| formula | space group | system | method | remark | result | experimental value |
|---|---|---|---|---|---|---|
| WTiMo2Se8 (tungsten titanium molybdenum selenide) | #44 | neutral Mo vacancy, 24-atom cell | rVV10 | - | density of states N(E) averaged over approximately E<sub>F</sub> ± 0.4 eV 0.532 states/eV per atom | - |
| HfTiNi<sub>2</sub> | P2<sub>1</sub>/m | (010) surface, 7.9 Å thick | HISS | - | density of states N(E) averaged over approximately E<sub>F</sub> ± 0.2 eV 0.513 states/eV per atom | - |
| Nb<sub>2</sub>O<sub>5</sub> (diniobium pentoxide) | P2<sub>1</sub>/m | - | PET-OMAD-S+D3(BJ) (machine-learned potential) | doubtful: it relaxed to a cell whose proportions differ from the given one's by over 8% | average volume per atom 11.7 Å^3/atom | Nb2O5 (C2/c): volume 11.91 Å³/atom (diffraction) |
| CsTl<sub>2</sub>NbTe<sub>4</sub> | I-42m | (001) surface, 9.0 Å thick | HLE16 | - | conduction band minimum below the vacuum level 4.58 eV | - |
| W2S3Te | R3m | - | r²SCAN+D3(BJ) | - | VRH shear modulus G 39.59 GPa; modulus of elasticity (Hill average) 96.74 GPa; elastic modulus C<sub>11</sub> 226.4 GPa; elastic modulus C<sub>12</sub> 47.62 GPa; elastic modulus C<sub>13</sub> 13.70 GPa; elastic modulus C<sub>33</sub> 52.22 GPa | - |
| B2 cobalt monosilicide | - | copper dopant on a silicon site (Cu<sub>Si</sub>), on 1 of 16 sublattice sites | LDA | - | density of states N(E) averaged over approximately E<sub>F</sub> ± 0.4 eV 0.769 states/eV per atom; spin polarisation in the vicinity of the Fermi level -10.66 %; total magnetization of the cell 4.769 Bohr magnetons; largest atomic spin magnetic moment 0.342 Bohr magnetons | - |
| HgZn2S3 | P3m1 | - | PBEsol | - | Debye temperature from elastic constants 259.5 K | - |
| BaGa<sub>2</sub>Al<sub>4</sub> | - | thin (110)-oriented layer, ≈9-Å-thick layer with the outermost Ga substituted by Si, indices in the ordered crystal's lattice basis | optB88-vdW | - | theoretical energy gap 0.00 eV | - |
| FeRhCoGa | F-43m | (110) surface, 8.2 Å thick | HSE06 | - | workfunction 4.74 eV | - |
| Ag<sub>2</sub>Ga<sub>2</sub>STe<sub>3</sub> | C2 | arsenic dopant on a tellurium site (As<sub>Te</sub>) (site 1 of 2), on 1 of 12 sublattice sites | r²SCAN | - | substitution energy E<sub>sub</sub> 0.98 eV | - |
| LiAgAl<sub>2</sub>Se<sub>4</sub> | I-4 | neutral silver antisite on the aluminum site (Ag<sub>Al</sub>) (site 1 of 2), 32-atom simulation cell, with respect to the elemental phases | r²SCAN+D4 | - | ΔE<sub>f</sub> 4.06 eV | - |
| Y<sub>3</sub>Ag<sub>2</sub>Al<sub>7</sub> | C2/m | lead dopant on an aluminum site (Pb<sub>Al</sub>) (6-fold site), on 1 of 21 sublattice sites | r²SCAN+rVV10 | doubtful: it includes the strain energy of another functional's geometry | substitution energy E<sub>sub</sub> 1.12 eV | - |
| alpha-trizinc diphosphide | - | chlorine dopant on a phosphorus site (Cl<sub>P</sub>) (site 1 of 3), on 1 of 16 sublattice sites | r²SCAN | - | unit-cell edge length a 8.096 Å; length of lattice vector c 11.31 Å; average nearest-neighbor distance at the 4-coordinate dopant site 2.618 Å; change in average atomic volume 1.371 % | - |
| CoAu<sub>3</sub>Al<sub>6</sub> | P3m1 | (11-20) surface, 6.3 Å thick | PBEsol | - | surface formation energy 1.27 J m-2 | - |
| Pu<sub>2</sub>AsP | P4/mmm | - | PBEsol | - | average volume per atom 22.8 Å^3/atom | - |
| Ca<sub>2</sub>LaTaO<sub>6</sub> | R-3 | neutral lanthanum antisite on the calcium site (La<sub>Ca</sub>), 30-atom simulation cell, with respect to the elemental phases | r²SCAN+D3(BJ)-ATM | - | ΔE<sub>f</sub> 0.52 eV | - |